First-principles data

C49 HfSi2 (Cmcm) by PET-OMAD-S (machine-learned potential) → cell volume per atom 15.9 Å³ per atom [measured: volume 16.23 Å³/atom (diffraction)]